First-principles data

With DFT-LDA, we obtain for ordered InP0.5As0.5 [P3m1] a lattice parameter along the a axis of 4.184 angstrom and a lattice parameter c of 20.66 angstrom.
Calculations on Zn incorporated on the Ag sublattice in ordered AgCl0.5Br0.5 [R-3m] (-1.5% biaxial strain in the (0001) plane (cubic {111}), 7.14% Zn substitution) with DFT (PBE) yield a theoretical largest eigenvalue gap in the neighborhood of the Fermi level of 0.694 eV and a theoretical HOMO-LUMO gap of 0.000 eV.
Calculations on the RuNiAl2 (110) surface [P4/mmm] (d_slab = 10.5 Å) with DFT (PBEsol) yield a work function of 4.89 eV.
With DFT-LDA, we obtain for Sb2Se3 [Pnma] (remark: doubtful: it includes the strain energy of another functional's geometry) an E_f of -0.27 eV atom⁻¹. Experimentally, it has a formation enthalpy of -127.7 kJ/mol, or -0.2647 eV/atom (298 K).
With DFT (PBEsol), we obtain for YSiGeTaO8 [I-4] a theoretical density of 6.738 g/cm³, an average nearest-neighbor distance of 1.790 angstrom, a lattice parameter along the a axis of 4.806 angstrom, a lattice parameter c of 10.64 angstrom and a Si–neighbour distance averaged over the 4 closest atoms of 1.665 angstrom.
Calculations on the MgPt2Al (001) surface [P2_1] (d_slab = 5.0 Å) with DFT (PBEsol) (remark: doubtful) yield a density of states within about 0.2 eV of the Fermi energy of 0.401 states/eV per atom.
With DFT (PBE), we obtain for the (0001) surface of Mo3TlTe3 [P63/m] (9.2 Å film) a CBM depth below vacuum of 4.27 eV.
With PBE+D3(BJ), we obtain for a neutral native Se interstitial in TaWS2Se2 [P-6m2] (24-atom cell, μi = μi(pure element)) an energy of formation of 2.35 eV.
With DFT (PBEsol), we obtain for Al incorporated on the Ge sublattice (site 3 of 3) in ordered Si1.5Ge1.5N4 [Pm] (dopant: Al, 8.33%) a lattice parameter along the a axis of 7.820 angstrom, a b-axis length of 2.991 angstrom, a lattice parameter c of 7.856 angstrom, a mean dopant-site bond length (CN = 4) of 1.838 angstrom and a relative change in mean atomic volume of 0.144 %.
Calculations on a neutral S antisite on the Se site in NbWS2Se2 [P-6m2] (24-atom cell, μi = μi(pure element)) with PBE+D3(BJ) yield an energy of formation of -0.62 eV.
With r2SCAN+rVV10, we obtain for MoTiS3Te [P3m1] (remark: doubtful) a density of states within about 0.4 eV of the Fermi energy of 0.369 states/eV per atom and a spin polarization near EF of 41.46 %.
With HSE06@PBE, we obtain for a 2D sheet of 3R-WS2 [R3m] (number of layers: 1) an IP of 5.87 eV. In experiments on WS2 (R3m), the ionisation energy is 5.74 eV (film, 1 layer).
With HSE06+D3(BJ), we obtain for the hexagonal Gd2O3 (0001) surface (d_slab = 17.5 Å) a CBM depth below vacuum of 1.65 eV. Measurements on Gd2O3 (Ia-3) find an electron affinity of 2.5 eV.
With DFT (PBEsol), we obtain for Al incorporated on the Ge sublattice in scheelite HfGeO4 (sublattice concentration 1/4) a theoretical largest eigenvalue gap in the neighborhood of the Fermi level of 4.202 eV and a theoretical HOMO-LUMO gap of 0.000 eV.
With PW91, we obtain for a neutral interstitial N atom in TiAl [P-6m2] (Ti-rich case, periodic cell with 36 atoms) (remark: doubtful: it includes the strain energy of another functional's geometry) an energy of formation of -1.81 eV.
Calculations on a neutral Al vacancy in AgAl [P-6m2] (36-atom cell) with DFT (PBEsol) yield a density of states within about 0.4 eV of the Fermi energy of 0.233 states/eV per atom.
Calculations on MnFe2 [Fmmm] with DFT (PBEsol) yield a density of states within about 0.2 eV of the Fermi energy of 1.193 states/eV per atom, a ⟨vF⟩ of 3.037 10⁵ m/s, a spin polarization near EF of 42.69 % and a maximum site-projected spin moment of 2.037 μB.
Calculations on the cristobalite-type GeO2 (001) surface [P4_12_12] (d_slab = 5.4 Å) with PBE+D3 yield a CBM depth below vacuum of 5.86 eV.
Calculations on the ullmannite-type PdSbTe (001) surface (d_slab = 13.3 Å) with DFT (PBE) yield a work function of 4.58 eV.
With DFT-LDA, we obtain for ordered K1.5Na0.5TeO3 [P-3] (remark: doubtful: it includes the strain energy of another functional's geometry) an E_f of -1.74 eV atom⁻¹.
With PBE+D4, we obtain for a neutral Li-on-Be antisite in Be2Li [Fd-3m] (48-atom cell, Be-rich) (remark: doubtful: it includes the strain energy of another functional's geometry) an energy of formation of 0.39 eV.
Calculations on As incorporated on the Se sublattice (site 2 of 2) in TlGaTeSe [Ama2] (sublattice concentration 1/8) with AM05 (remark: doubtful: it includes the strain energy of another functional's geometry) yield a ΔE_sub of 1.66 eV.
Calculations on the TiGeO4 (010) surface [Cmmm] (d_slab = 12.9 Å) with PBE0 yield an IP of 9.39 eV.
Calculations on a sheet of CrBr3 [R-3] (1 layer) with r2SCAN+rVV10 yield a cleavage energy Ecl of 0.21 J/m2.
With DFT (PBE), we obtain for a neutral Pt antisite on the W site (site 2 of 2) in W2IrPt [Pmm2] (simulation box of 32 atoms) a density of states within about 0.4 eV of the Fermi energy of 0.611 states/eV per atom.
Calculations on the (100) surface of Ga3AsSb2 [Imm2] (8.4 Å film) with HSE06 hybrid DFT yield an IP of 5.05 eV.
With DFT (PBEsol), we obtain for the (10-10) surface of hcp Ru [P63/mmc] (18.8 Å film) a density of states within about 0.2 eV of the Fermi energy of 1.097 states/eV per atom.
With PET-OMAD-S (machine-learned potential), we obtain for Au incorporated on the Pd sublattice (next to 5 Pd and 5 Ti) in Ti3Pd5 [P4/mmm] (sublattice concentration 1/20) a ΔE_sub of 0.07 eV.
Calculations on the NiAg (10-10) surface [R-3m] (d_slab = 3.9 Å) with DFT-LDA yield a work function of 5.03 eV.
Calculations on the BN (110) surface [F-43m] (d_slab = 11.5 Å) with DFT (PBE) yield an E_surf of 2.80 J/m2.
Calculations on the ordered Sn0.5Ge0.25Si0.25 (11-20) surface [P3m1] (H-passivated thin film, t = 4.3 Å) with DFT-LDA yield an IP of 5.40 eV.
With r2SCAN+rVV10, we obtain for ordered HfS0.5Se1.5 [Pm] an electron effective mass of 0.49 m_e.